* Sb2AsTe (C2/m, No. 12): r²SCAN unit-cell edge length a 14.75 Å, lattice parameter b 8.494 Å, c 8.661 Å, density 6.643 g/cm^3, mean nearest-neighbour (NN) spacing 2.979 Å, angle between the a and c axes of the conventional cell 124.7 deg
* P2O3 (P21/m): r2SCAN+D3(BJ) unit-cell edge length a 6.170 Å, lattice parameter b 7.673 Å, c 6.578 Å, density 2.490 g/cm^3, mean nearest-neighbour (NN) spacing 1.642 Å, angle between the a and c axes of the conventional cell 109.7 deg; vs expt.: a = 6.43, b = 7.887, c = 6.812 Å (X-ray diffraction, on the paper's own axes), density = 2.135 g/cm³ (294 K, dilatometry)
* CH4P2O (P-421m), at 3 GPa: r2SCAN+D3(BJ) unit-cell edge length a 6.132 Å, c 5.064 Å, density 1.639 g/cm^3, mean nearest-neighbour (NN) spacing 1.367 Å, mean distance d_avg of the 2 nearest atoms from the P site 1.401 Å
* ordered Hf0.5Ti0.5MoSi2 (Pmm2, No. 25), at 4.5 GPa: r²SCAN unit-cell edge length a 3.150 Å, lattice parameter b 7.877 Å, c 4.822 Å, density 7.364 g/cm^3, mean nearest-neighbour (NN) spacing 2.571 Å, shortest Hf–neighbor distance in the first coordination shell 2.674 Å
* Mg2Ru3O8 (C2/m): r²SCAN unit-cell edge length a 10.66 Å, lattice parameter b 5.582 Å, density 5.626 g/cm^3, mean nearest-neighbour (NN) spacing 1.993 Å, angle between the a and c axes of the conventional cell 110.3 deg
* CaWO4 (P2/c): HSE06 unit-cell edge length a 5.173 Å, lattice parameter b 5.863 Å, c 5.156 Å, density 6.123 g/cm^3, mean nearest-neighbour (NN) spacing 1.910 Å, angle between the a and c axes of the conventional cell 92.94 deg; vs expt.: CaWO4 (I41/a): density = 6.12 g/cm³ (293 K)
* C4H10Se (P1, No. 1): rVV10 (remark: doubtful) unit-cell edge length a 4.981 Å, lattice parameter b 5.230 Å
* Cu2ZnGeTe4 (Fmm2, No. 42): r²SCAN unit-cell edge length a 8.523 Å, lattice parameter b 8.525 Å, c 11.98 Å, density 5.916 g/cm^3, mean nearest-neighbour (NN) spacing 2.580 Å; vs expt.: Cu2ZnGeTe4 (stannite, I-42m): density = 6.067 g/cm³ (300 K, X-ray)
* FePtPdCu (F-43m, No. 216): r²SCAN unit-cell edge length a 6.017 Å, density 12.84 g/cm^3, mean nearest-neighbour (NN) spacing 2.605 Å
* ordered Mg0.2Zn0.8O (Immm, No. 71), +1% biaxial strain in the (001) plane: r²SCAN unit-cell edge length a 3.046 Å, lattice parameter b 4.303 Å, c 14.95 Å, density 6.199 g/cm^3, mean nearest-neighbour (NN) spacing 2.129 Å, shortest Zn–neighbor distance in the first coordination shell 2.133 Å
* Rb2Ag2HfTe4 (C2/m, No. 12), -1% biaxial strain in the (001) plane: r²SCAN unit-cell edge length a 16.27 Å, lattice parameter b 4.323 Å, c 8.646 Å, density 6.247 g/cm^3, mean nearest-neighbour (NN) spacing 3.010 Å, shortest Hf–neighbor distance in the first coordination shell 2.917 Å
* niobium diphosphide (C2/m, No. 12), -2% biaxial strain in the (010) plane: r²SCAN unit-cell edge length a 8.693 Å, lattice parameter b 3.337 Å, c 7.407 Å, density 5.476 g/cm^3, mean nearest-neighbour (NN) spacing 2.423 Å, shortest Nb–neighbor distance in the first coordination shell 2.543 Å; vs expt.: unstrained NbP2 (C2/m): density = 5.392 g/cm³ (X-ray)
* ordered MgTiIrIn0.5Al0.5 (P-4m2, No. 115), +0.5% biaxial strain in the (001) plane: HSE06 unit-cell edge length a 4.455 Å, c 6.315 Å, density 8.883 g/cm^3, mean nearest-neighbour (NN) spacing 2.703 Å, shortest Ti–neighbor distance in the first coordination shell 2.675 Å, distance from titanium to the furthest atom in its first coordination sphere 3.157 Å
* C2H6Zn (P21/c, No. 14), at 3 GPa: HSE06+D3 unit-cell edge length a 3.652 Å, lattice parameter b 6.529 Å, c 6.932 Å, density 2.186 g/cm^3, mean nearest-neighbour (NN) spacing 1.183 Å, shortest C–neighbor distance in the first coordination shell 1.089 Å; vs expt.: C2H6Zn (P21/c): a = 7.457 Å (single crystal, 150 K, single-crystal X-ray diffraction, on the paper's own axes)
* copper(I) phosphate (P-3m1, No. 164): r2SCAN+D3(BJ) unit-cell edge length a 6.304 Å, c 5.117 Å, density 5.386 g/cm^3, mean nearest-neighbour (NN) spacing 1.704 Å
* beta-oxygen, +1% biaxial strain in the (0001) plane: HSE06+D3 (remark: doubtful: two programs disagree under rVV10) unit-cell edge length a 3.458 Å, c 11.21 Å, mean nearest-neighbour (NN) spacing 1.210 Å, shortest O–neighbor distance in the first coordination shell 1.210 Å, distance from oxygen to the furthest atom in its first coordination sphere 1.210 Å, strain component in the direction normal to (0001) -0.395 %; vs expt.: unstrained O (β, rhombohedral, R-3m): a = 3.307, c = 11.256 Å (28 K, hexagonal axes)
* FeRu5Sn6 (C2/m, No. 12): r²SCAN unit-cell edge length a 10.96 Å, lattice parameter b 8.814 Å, c 5.408 Å, density 9.038 g/cm^3, mean nearest-neighbour (NN) spacing 2.666 Å, angle between the a and c axes of the conventional cell 116.4 deg
* Na2La2SbCl5 (I4/mmm, No. 139), at 1 GPa: r2SCAN+D3(BJ) unit-cell edge length a 6.065 Å, c 17.55 Å, density 3.204 g/cm^3, mean nearest-neighbour (NN) spacing 2.860 Å, shortest La–neighbor distance in the first coordination shell 2.734 Å, distance from lanthanum to the furthest atom in its first coordination sphere 3.033 Å
* Hf2Zr2NbS10 (P3m1, No. 156), at 2 GPa: r2SCAN+D3(BJ) unit-cell edge length a 3.563 Å, c 28.31 Å, density 5.083 g/cm^3, mean nearest-neighbour (NN) spacing 2.522 Å, shortest Nb–neighbor distance in the first coordination shell 2.506 Å, distance from niobium to the furthest atom in its first coordination sphere 2.507 Å
* Nb4CoPt3Ge4 (Pm, No. 6): r²SCAN unit-cell edge length a 6.483 Å, lattice parameter b 3.850 Å, c 7.443 Å, density 11.68 g/cm^3, mean nearest-neighbour (NN) spacing 2.504 Å, angle between the a and c axes of the conventional cell 90.35 deg
* Y2ZnSnO6 (C2/m, No. 12): r²SCAN unit-cell edge length a 9.829 Å, lattice parameter b 5.524 Å, c 5.453 Å, density 6.113 g/cm^3, mean nearest-neighbour (NN) spacing 2.074 Å, angle between the a and c axes of the conventional cell 122.8 deg
* La4Ni3PtO10 (P-1, No. 2), -1% biaxial strain in the (001) plane: HSE06 unit-cell edge length a 5.526 Å, lattice parameter b 5.557 Å, c 7.676 Å, density 7.719 g/cm^3, mean nearest-neighbour (NN) spacing 2.038 Å, shortest Ni–neighbor distance in the first coordination shell 1.855 Å
* C4N5Se3 (P-1), +2% biaxial strain in the (001) plane: r2SCAN+D3(BJ) unit-cell edge length a 4.360 Å, lattice parameter b 8.753 Å, c 10.03 Å, density 3.277 g/cm^3, mean nearest-neighbour (NN) spacing 1.476 Å, shortest C–neighbor distance in the first coordination shell 1.317 Å
* CuTlS2 (P-4m2, No. 115): r²SCAN unit-cell edge length a 3.992 Å, c 5.598 Å, density 6.181 g/cm^3, mean nearest-neighbour (NN) spacing 2.376 Å; vs expt.: CuTlS2 (chalcopyrite, I-42d): density = 6.32 g/cm³